- atomic O adsorbed on Ru(0001) precovered with 2.9 tmm per nm², 1.02 nm² cell, tmm: trimethylenemethane: rev-vdW-DF2 net Bader charge on the adsorbate -0.88 e, work function change on adsorption 0.11 eV, highest harmonic wavenumber of the adsorbate 467 cm-1
- 4H-SiC (P6₃mc), Mg(Si)-Oᵢ associate, 4H polytype, charge -2, C1 symmetry, local vibrational mode: the 2nd highest of 2 found about its light atoms, mostly of atoms other than the defect's O: RPBE at r2SCAN's lattice harmonic wavenumber 1079 cm-1
- Cl-terminated Si₀.₅Ge₀.₅(100)-(2×1) (one Cl per dimer atom), reaction GeH4 → GeH3* + H*, 1.22 nm² periodic slab, gas held at 10 Pa: transition-state theory on optB88-vdW//r2SCAN+rVV10 (remark: r2SCAN+rVV10 missed its lab check on sticking probabilities; one random arrangement of the alloy; the product can fall back, so it assumes a further step that takes 1 s; with estimated vibrations) log10 of the net rate per site in s⁻¹, ignoring competing reactions (150 °C) -16.3, log10 of the net rate per site in s⁻¹, ignoring competing reactions (250 °C) -15.1, log10 of the net rate per site in s⁻¹, ignoring competing reactions (350 °C) -14.6, log10 of the net rate per site in s⁻¹, ignoring competing reactions (450 °C) -14.3
- polar orthorhombic (Pca2_1) ZrO₂, Al on 12.5% of cation sites, Si on 6.25% of cation sites, compensating O vacancies on 3.12% of O sites, relaxed lattice parameters and positions (zero stress), one Zr₂₆Al₄Si₂O₆₂ SQS, no configurational averaging: r2SCAN+rVV10 (remark: the polar phase is strongly distorted) effective coordination number of O 2.8, mean bond length of O 2.029 Å
- monoclinic ZnGaInO₄ (P2/m), Oᵢ defect, Ga and Zn ordered in rows, charge -1, spin 1/2, about Cs symmetry, nucleus: In with 6 O at 2.12 to 2.24 Å, 5.96 Å from the atom with the most spin, mean of 2 alike: hybrid DFT (HSE06) (remark: this charge is never the stable one; the state is in doubt; the isotropic part lacks core polarization) isotropic ¹¹⁵In hyperfine coupling a -9.61 MHz, axial ¹¹⁵In hyperfine coupling b (A∥ = a + 2b) 0.91 MHz
- an O vacancy with added N near the interface of amorphous Al2O3 on amorphous In3GaZn2O8, 0.4 Å into the amorphous In3GaZn2O8 from interface 1: DFT (r2SCAN) (remark: one site in one model; shallow levels aren't counted) stable charge with the Fermi level at the VBM of amorphous In3GaZn2O8 1 e, stable charge with the Fermi level at the CBM of amorphous In3GaZn2O8 0.00 e
- Nb2P (Pmma): rev-vdW-DF2 volume 15.9 Å³ per atom [expt.: volume = 15.89 Å³/atom (diffraction)]
- CH₂CH(a) → CH₂C(a) + H(a) on RhAl(110)-Al/Rh: RPBE//rev-vdW-DF2 (remark: not checked against measurements) reaction energy (each species adsorbed separately) 0.25 eV
- reaction TiCpCl2* → TiCpCl* + Cl* on Si-terminated C54-TiSi2(111): rev-vdW-DF2 (remark: this method puts whole depositions too far uphill) reaction energy (each species adsorbed separately) -0.07 eV
- near-interface C dangling bond with three Si neighbours in SiO₂ on the polar 4H-SiC surfaces, 0.8 Å into the 4H-SiC from interface 2, the C face, (000-1), of 4H-SiC against SiO2, total charge 0, reaction: among the atoms of C• + HCl, a step that breaks Cl-H and forms Si-Cl and O-H: LC-ωPBE (remark: one path at one site in one model; a more direct path may be much lower; not checked against measurements) forward barrier 1.67 eV, reverse barrier 0.39 eV
- amorphous In-Ga-Zn-O (In:Ga:Zn = 3:2:1), O atom (neighbours Ga at 1.83 Å (which has 4 O), In at 2.09 Å (4 O), In at 2.12 Å (5 O); 2.57 Å from the defect) at an O vacancy holding one H (charge 0; as H on metal; the missing O was bonded to 3 In; nearest metals In at 2.0 Å, In at 2.3 Å, In at 2.5 Å, In at 3.0 Å and In at 3.5 Å): DFT (r2SCAN) (remark: not checked against measurements; a learned potential made the glass; it may ionize in a larger cell; this form is never the stable one in HSE06) isotropic ¹⁷O hyperfine coupling -42.1 MHz, principal ¹⁷O hyperfine value (smallest in size) -35.6 MHz, principal ¹⁷O hyperfine value (middle in size) -35.8 MHz, principal ¹⁷O hyperfine value (largest in size) -54.9 MHz
- one antimony atom on free-standing monolayer 1H-WS₂ with oxygen in place of one sulfur of the upper face, adsorption from the upper side, 81 sheet atoms per supercell: r2SCAN+rVV10 highest filled level relative to the vacuum (on the atom's side) -5.50 eV, lowest empty level relative to the vacuum (on the atom's side) -4.04 eV
- electron-attachment-induced cleavage of vapor-phase MoO₂ into neutral MoO and the atomic oxygen anion: r2SCAN-D4//ωB97X-D3(BJ) (remark: not checked against measurements) thermochemical threshold energy at 0 K 5.06 eV
- GaAs, Ge(As) defect: r2SCAN with HSE06 band edges (remark: spin-orbit coupling matters here, and is left out; may be too deep; only probably shallow; this method missed its lab check) transition level above valence band (0/-1) 0.12 eV, transition level below conduction band (0/-1) 1.24 eV [expt.: GaAs (F-43m): defect level above the valence band = 0.04 eV (for Ge, acceptor, As site), defect level above the valence band = 0.04 eV (for Ge, acceptor, Ge on As site)]
- wurtzite AlN with Mg on 25% of the cation sites and Ge on 25% of the cation sites, stress-free, one quasi-random Al24Mg12Ge12N48 cell: r2SCAN+rVV10 volume per cation site 22.10 Å³, c/a ratio 1.602, mean internal parameter u 0.3811
- the reaction CCHCHC(C)CHC* → CCHCHCCHC* + C* on Rh(111): rev-vdW-DF2 (remark: the saddle has no imaginary mode on a rigid slab; the barrier may be too low, as DFT didn't follow the whole path) C-C distance in the transition state (breaking bond) 2.33 Å, net Bader charge on the adsorbate in the transition state -0.95 e, zero-point correction to the forward barrier -0.06 eV
- the reaction C2* → 2 C* on Sc/Si-terminated ScSi(010) (axes c < a < b): harmonic transition-state theory on r2SCAN+rVV10//rev-vdW-DF2 (remark: the same calculation in rev-vdW-DF2 missed its lab check on barriers) log10 of the forward rate constant in s⁻¹ (200 °C) -15.1, log10 of the forward rate constant in s⁻¹ (300 °C) -10.2, log10 of the forward rate constant in s⁻¹ (400 °C) -6.8, log10 of the backward rate constant in s⁻¹ (300 °C, per site at unit coverages) 2.4
- reaction of the F⁻ anion with the silicon nitride model compound Si(NHSiH₃)F₂-NHSiH₃ to break the Si–N bond under aqueous conditions, with 3 extra explicit water molecules and 1 M etchant, via an associative route: PBE0-D3(BJ)/SMD//B3LYP-D4 (remark: this method missed its lab check) Gibbs energy of the reactant complex relative to the separated reactants (25 °C) 23.6 kJ/mol, Gibbs energy of the first transition state relative to the separated reactants (Si-O forms and H transfer, 25 °C) 55.3 kJ/mol, Gibbs energy of the first intermediate relative to the separated reactants (adduct, 25 °C) 21.4 kJ/mol, Gibbs energy of the second transition state relative to the separated reactants (2 H transfers, 25 °C) 45.4 kJ/mol, Gibbs energy of the second intermediate relative to the separated reactants (adduct, 25 °C) 13.7 kJ/mol, Gibbs energy of the third transition state relative to the separated reactants (Si-F forms, 25 °C) 56.4 kJ/mol
- amorphous RuO₂ film on Ru(0001) bearing 3.8 OH/nm² (model of the native oxide on Ru), reaction SiMe3(NMe2) → SiC5H15N(H)* (in which the surface's O-H bond parts, with what it took from the surface in brackets; SiMe3(NMe2) = (dimethylamino)trimethylsilane), 1.57 nm² surface unit cell: r2SCAN+rVV10 (remark: not checked against measurements; one patch of a glass that a learned potential made) reaction energy (from the separated reactants to the adsorbed products) -1.49 eV
- gaseous Zr(NMe2)(OH), name: (dimethylamido)(hydroxo)zirconium: r2SCAN-D4//ωB97X-D3(BJ) (remark: a ground state's spin is unsure) electronic energy of the triplet relative to the singlet -0.05 eV
- polar orthorhombic (Pca21) HfO2 with Ce on 12.5% of the cation sites, with the dopants clustered on neighbouring sites, stress-free, Hf28Ce4O64 cell, uniform polarization reversal with the polar and spacer layers swapping roles: DFT-LDA (remark: not checked against measurements) energy of the reversed state relative to the start, with the dopants left in place 10.0 meV per formula unit, spontaneous polarization (half the charge switched along c) 49.6 μC/cm²
- gas-phase ion-pair dissociation e⁻ + MoCl₃(NH₂) → MoCl₂(NH₂)⁺ + Cl⁻ + e⁻: PBE0-D3(BJ)//ωB97X-D3(BJ) (remark: not checked against measurements) thermochemical threshold energy at 0 K 8.11 eV
- outward diffusion of H at the Al/Ni-terminated NiAl(110) surface, 1.4 H atoms/nm², from its most stable site 2.15 to 4.3 Å deep to that up to 2.15 Å deep, no tunneling: r2SCAN+rVV10 + harmonic transition-state theory on rescaled rev-vdW-DF2 geometries and vibrations (remark: not checked against measurements) log10 of the rate constant in s⁻¹ (200 °C) 8.1, log10 of the rate constant in s⁻¹ (300 °C) 9.0, log10 of the rate constant in s⁻¹ (400 °C) 9.6
- gas-phase abstraction from HfCl₄ by CH₃ to form HfCl₃ and CH₃Cl: PW6B95-D3(BJ)//ωB97X-D3(BJ) (remark: the same calculation in ωB97M-V missed its lab check on transition metals' reaction enthalpies; strong spin-orbit coupling is left out) reaction enthalpy at 298 K 144.0 kJ/mol
- amorphous SiO₂ containing one OH for every six silicon atoms (simulated as Si₃₆O₇₅H₆), one HCl molecule: transition-state theory on rev-vdW-DF2 on r2SCAN+rVV10 geometries (remark: not checked against measurements; the glass is a bond-switching model; may hold only below about 10^5 Pa; uncertain by an order of magnitude or more; a real film may be far more permeable; in some cells the top is approximate, as no saddle converged, or a lower path may be missing) log10 of the permeability in mol/(m s Pa) (dilute gas, 25 °C, median over 5 cells) -28.5
- Pt in place of one Si atom 1.9 Å below the Si-terminated NbSi2(10-12) surface: RPBE on rescaled rev-vdW-DF2 geometries (remark: the same calculation in rev-vdW-DF2 missed its lab check on pure metals) substitution energy (Pt taken from solid Pt, Si returned to solid Si) 0.66 eV, segregation energy (from the like site 4.1 Å deep, negative if this site is favored) -0.40 eV
- cleavage of the Si–Si bond in the Si cluster model Si(OH)₃-SiH₃ by aqueous OH⁻, with 3 extra explicit water molecules and 1 M etchant, via an associative route: DLPNO-CCSD(T)/CBS//B3LYP-D4 plus ωB97M-V/SMD solvation (remark: this method missed its lab check) Gibbs energy of the reactant complex relative to the separated reactants (25 °C) -14.2 kJ/mol, Gibbs energy of the first transition state relative to the separated reactants (Si-O forms and H transfer, 25 °C) 37.2 kJ/mol, Gibbs energy of the first intermediate relative to the separated reactants (adduct, 25 °C) 13.7 kJ/mol, Gibbs energy of the second transition state relative to the separated reactants (Si-Si breaks, 25 °C) 20.6 kJ/mol, Gibbs energy of the second intermediate relative to the separated reactants (with the bond broken and a new group on the center, 25 °C) -18.5 kJ/mol, Gibbs energy of the third transition state relative to the separated reactants (H transfer, 25 °C) -11.1 kJ/mol
- monoclinic HfO2 (P21/c), F on O's site next to interstitial F, charge +1, spin 1/2, on the O site with 3 Hf at a mean 2.08 Å, about C1 symmetry, nucleus: F with 1 O at 2.13 Å, 3 Hf at 2.22 to 2.47 Å and 1 F at 2.29 Å, part of the defect, 2.13 Å from the atom with the most spin: PBEsol on HSE06 geometries (remark: a lower, rearranged state exists) net spin on the atom (in its Voronoi cell) 0.090 electrons
- amorphous SiO₂ surface with an OH density of 4.1 nm⁻², reaction Ru(chd)(CO)3 → Ru(chd)(CO)2* + CO (Ru(chd)(CO)3 = tricarbonyl(1,3-cyclohexadiene)ruthenium) at a full inhibitor layer of butylphosphonic acid (bound by BuPO3H2 + OH* → PC4H10O3* + H2O; 3.4 per nm²), less one molecule per cell,, 1.45 nm² surface unit cell: HSE06-D3(BJ)//r2SCAN+rVV10 (remark: not checked against measurements; one patch of a glass that a learned potential made; the slab has a lower form) reaction energy (from the separated reactants to the adsorbed products) 1.12 eV, reaction energy (from the separated reactants to the separated products) 1.27 eV
- Mg at the Σ5 (310)[001] symmetric tilt grain boundary in bcc Mo, substituting for Mo, 6.37 solute atoms per nm²: LAK + Landauer transport (remark: the same calculation in r2SCAN missed its lab check on pure metals' clean boundaries; the solute changed the boundary's structure; may not be converged) specific resistance added to the clean boundary's 0.949 fΩ m², specific resistance 1.65 fΩ m², mean electron reflection probability 66.2 %, Landauer conductance per area 0.4006 ×10¹⁵ S/m²
- gas-phase dissociation CF2BrCF2Br⁻ → CF2BrCFBr⁻ (as loosely held pieces) + F, parent molecule: 1,2-dibromotetrafluoroethane: ωB97M-V//ωB97X-D3(BJ) (remark: not checked against measurements) dissociation energy at 0 K 3.22 eV
- delta-Al₃Pd₂, r2SCAN-relaxed structure: r2SCAN + Boltzmann transport with a constant mean free path (remark: this method missed its lab check) ordinary weak-field Hall coefficient at 295 K (negative if electron-like) (field along a) 1.96 ×10⁻¹⁰ m³/C, ordinary weak-field Hall coefficient at 295 K (negative if electron-like) (field along c) 3.27 ×10⁻¹⁰ m³/C, ordinary weak-field Hall coefficient at 295 K (negative if electron-like) (averaged over directions) 2.39 ×10⁻¹⁰ m³/C